HSE predicts that GaAlAsSb (No. 156) (at 4 GPa) has a computed band gap of 1.07 eV.

GGA-PBEsol predicts that Zn4SeTe3 (No. 156) has a volume of 26.5 Å³ per atom.

PET-MAD-S 1.6 (machine-learned potential) gives CaMgGe3 (No. 31) (remark: without LO-TO splitting) a top optical phonon of 317 cm⁻¹.

DFT-LDA gives Sr2ZrAlO6 (No. 225) a density of states within about 0.2 eV of the Fermi level of 0.442 states/eV per atom.

r²SCAN predicts that Ca2SnGeTe4 (No. 10) has an energy of formation of -0.96 eV per atom.

TASK predicts that NaCaLaCl6 (No. 143) (remark: doubtful) has a hole mass (harmonic mean over directions) of 2.634 m_e.

r²SCAN gives Al5NP3As (No. 44) a volume of 18.4 Å³ per atom.

OFR2 predicts that Pt7Ga (Fm-3m) (on the lattice of Rh7Ga) (remark: doubtful) has a density of states within about 0.2 eV of the Fermi level of 0.982 states/eV per atom.

PBEsol+D3(BJ) gives BeCu2SnSe2S2 (C2) a hole mass (harmonic mean over directions) of 0.223 m_e.

PET-MAD-S 1.6 (machine-learned potential) predicts that CuYTe2 (No. 122) has an energy of formation of -0.85 eV per atom.

GGA-PBEsol predicts that BaCaAs2 (No. 187) (+1% uniaxial strain along [1-100]) has a lowest optical phonon at the zone centre (negative if imaginary) of 92.23 cm⁻¹.

DFT-LDA predicts that MnSi4 (No. 139) has a density of states within about 0.4 eV of the Fermi level of 0.559 states/eV per atom, a spin polarisation near the Fermi level of -9.48 % and a largest spin moment on one atom of 0.337 μB.

In the lab, TaMoN (P4/nmm) shows a volume of 12.34 Å³/atom (diffraction). TPSS gives TaMoN (No. 129) a volume of 12.4 Å³ per atom.

HSE gives HfPd4Au (No. 216) a computed band gap of 0.00 eV.

GGA-PBEsol predicts that Ti3MgN2 (No. 194) has an energy of formation of -1.33 eV per atom.

AM05 predicts that RuTiAl (I4mm) (+6.75% shear strain between [110] and [001]) has a net moment of 0.13 μB per atom.